DFT results

crystal, space group, expt., functional, mean atomic volume [Å^3/atom]
rock-salt TaC, Fm-3m, volume = 11.04 Å³/atom (diffraction), B3LYP, 11